Simulation summary

With r2SCAN meta-GGA, we obtain for Mg2Pd5Te in Pbam, no. 55 a volume of 16.2 Å³/atom. Calculations on Cd31CmAsTe23S8 in Cm, no. 8 with r2SCAN+rVV10 yield a volume of 31.9 Å³/atom. In the lab, ZrIr (Pm-3m) shows a volume of 18.26 Å³/atom (diffraction). With r2SCAN meta-GGA, we obtain for ZrIr in Pnma a volume of 18.4 Å³/atom. With r2SCAN meta-GGA, we obtain for Fe2Rh3Al in P-3m1 a volume of 13.3 Å³/atom. With r2SCAN+rVV10, we obtain for AlSiCN in P3m1, no. 156 a volume of 10.6 Å³/atom. Calculations on ordered Ge0.5Si2.5N4 in Pm, no. 6 with r2SCAN meta-GGA yield a volume of 10.7 Å³/atom. With r2SCAN+rVV10, we obtain for Cu2HgSnTe3Se in Cm, no. 8 a volume of 28.3 Å³/atom. With r2SCAN meta-GGA, we obtain for MoGaB in Cmcm, no. 63 a volume of 11.6 Å³/atom. Calculations on Cs7LiPt4Br8Cl16 in Cmm2, no. 35 with r2SCAN meta-GGA yield a volume of 32.0 Å³/atom. With revTPSS, we obtain for CaMg4Zn in P-6m2, no. 187 a volume of 24.1 Å³/atom. Calculations on K3AgMg4(PO4)4·4H2O in P1 with r2SCAN meta-GGA yield a volume of 10.8 Å³/atom. With r2SCAN+rVV10, we obtain for zincblende gallium antimonide a volume of 28.5 Å³/atom. With HSE06 hybrid DFT, we obtain for PbIn15O24 in P1, no. 1 a volume of 13.2 Å³/atom. Calculations on ScCoSi in Pnma, no. 62 with GGA-PBEsol yield a volume of 14.2 Å³/atom. Calculations on Hf2TiSi4SbSe in Amm2, no. 38 with r2SCAN meta-GGA yield a volume of 17.3 Å³/atom. With r2SCAN meta-GGA, we obtain for SrCaBN2H in Pnma, no. 62 a volume of 15.1 Å³/atom. Calculations on lithium dichromate in Pnma, no. 62 with r2SCAN+rVV10 yield a volume of 17.3 Å³/atom. With r2SCAN meta-GGA, we obtain for LiTaB3 in R-3m a volume of 10.3 Å³/atom. Experimentally, CaO (Fm-3m) has a volume of 13.92 Å³/atom (298 K, diffraction). Calculations on quicklime in P63/mmc, no. 194 with HSEsol yield a volume of 16.0 Å³/atom. Experimentally, Y3TaO7 (C2221) has a volume of 13.17 Å³/atom (diffraction). Calculations on weberite-type Y3TaO7 in C2221, no. 20 with r2SCANh yield a volume of 13.2 Å³/atom. With r2SCAN meta-GGA, we obtain for Ti2Bi in I41/acd, no. 142 a volume of 21.3 Å³/atom. Experimentally, InCl (P213) has a volume of 29.56 Å³/atom (diffraction). Calculations on indium(I) chloride in Cmcm, no. 63 with r2SCAN+rVV10 yield a volume of 28.1 Å³/atom. Calculations on La2BiN in R-3m, no. 166 with r2SCAN+rVV10 yield a volume of 25.2 Å³/atom. Calculations on V17Si40 in C2, no. 5 with r2SCAN meta-GGA yield a volume of 13.1 Å³/atom. With r2SCAN meta-GGA, we obtain for La4Cu4O4SeS3 in P4mm, no. 99 a volume of 17.2 Å³/atom. With r2SCAN+rVV10, we obtain for MgCd2BeS4 in I-4, no. 82 a volume of 21.2 Å³/atom. Calculations on In8Ge6O21(BO3)(PO4) in P1, no. 1 with r2SCAN meta-GGA yield a volume of 12.6 Å³/atom. With r2SCAN meta-GGA, we obtain for Ag2SnSe3 in Cc, no. 9 a volume of 26.8 Å³/atom. With r2SCAN meta-GGA, we obtain for V4CrRu6Te in I4/mmm, no. 139 a volume of 15.7 Å³/atom. With r2SCAN meta-GGA, we obtain for PbNb8O21 in P2/c, no. 13 a volume of 12.4 Å³/atom. With r2SCAN+rVV10, we obtain for LaThC2 in R-3m, no. 166 a volume of 19.2 Å³/atom. With r2SCAN+U, we obtain for NiAl2GeO6 in R3, no. 146 a volume of 9.0 Å³/atom.